trigonal Eu2YBe2Si4 [P-3m1] | DFT (r2SCAN) | shear modulus μ 64 GPa | Young's modulus of elasticity 149 GPa
triclinic S2Cl3 [P-1] | r2SCAN+D4 | ρ 2.00 g/cm^3 | energy above the lowest-energy combination of other phases 49 meV atom⁻¹
tetragonal UAsSe [P4/nmm] | DFT (PBE) | net spin moment 0.81 μB per atom [measured: saturation moment per atom = 0.43 μB (4.2 K, spontaneous moment from easy-axis magnetisation)]
tetragonal YbScAs [I4/mmm] | r2SCAN+rVV10 | volume 22.5 Å³ per atom
K4HgAs2 [R-3m] | hybrid DFT (HSE06) | formation energy per atom -0.50 eV per atom
trigonal Zn2Ga [P-3m1] | DFT (r2SCAN) | formation energy per atom 0.07 eV per atom
trigonal AlThSbO6 [P312] | DFT (r2SCAN) | energy above the lowest-energy combination of other phases 22 meV atom⁻¹
sanguite (KCuCl3) | DFT (r2SCAN) | net spin moment 0.00 μB per atom